Computed values

Calculations on LuOCl (lutetium oxychloride) (space group No. 12) with r²SCAN yield a heat of formation of -3.4 eV per atom. As measured, LuOCl (phase not stated) has a formation enthalpy of -227 kcal/mol (298 K).

Calculations on Li6NBr3 (space group I4/m) with r²SCAN yield a magnetic moment of 0.0 μB per atom.

Calculations on Ra2LaTaO6 (space group I4/m) with r2SCANh yield a heat of formation of -3.3 eV per atom.

With GGA-PBE, we obtain for UOS (uranium oxysulphide) (space group No. 129) a magnetic moment of 0.7 μB per atom.

Calculations on MnCr2S4 (manganese thiochromite) (space group No. 6) with r²SCAN yield an atomic volume of 18 Å3/atom. Measurements on MnCr2S4 (Fd-3m) find a volume of 18.45 Å³/atom (diffraction).

Calculations on CaCeF6 (space group Amm2) (no spin) with r²SCAN yield a density of 4.80 g cm⁻³ and a cohesive energy of 5.45 eV per atom. In the lab, CaCeF6 (hexagonal) shows a density of 5 g/cm³ (experimental density).

Calculations on Fe4IrPtSi2 (space group No. 115) with r²SCAN yield a density of 11.11 g cm⁻³, a signed distance to the hull of all other phases (positive above) of 57 meV atom⁻¹, a cohesive energy of 5.45 eV per atom and a density of states at the Fermi level of 0.25 per eV per atom.

With HSE, we obtain for OsPS (space group No. 14) a theoretical minimum direct band gap of 2.08 eV.

With HSEsol, we obtain for BaHfTe3 (space group No. 186) a magnetic moment of 0.0 μB per atom.

Calculations on Na4SiO4 (tetrasodium orthosilicate) (space group No. 2) with r²SCAN yield a density of 2.69 g cm⁻³ and a cohesive energy of 4.54 eV per atom. Experimentally, it has a density of 2.5 g/cm³.

With r2SCAN+U+rVV10, we obtain for Bi2MnGaO6 (space group Cm) an atomic volume of 13 Å3/atom.

Calculations on MnO (manganese monoxide) (space group No. 36) (transition: Néel) with r2SCAN+U fit to orders, mean field yield a mean-field Néel temperature T_N from energy mapping of 566 K.